Calculated properties

crystal, space group, case, method, cell volume per atom [Å³/atom], expt.
Ga2PAs, "F-43m, cubic", -, MACE-MPA-0 (machine-learned potential), 22.2, -
NbP, Fm-3m, -, DFT (PBEsol), 15.8, -
vacancy-ordered double perovskite Cs2TeCl6, "Fm-3m, cubic", pressure: 3 GPa, DFT (PBEsol), 27.0, Cs2TeCl6 (Fm-3m) at ambient pressure: volume 31.69 Å³/atom (diffraction)
NiCuAl2, "P4/mmm, tetragonal", -, DFT (PBE), 12.7, -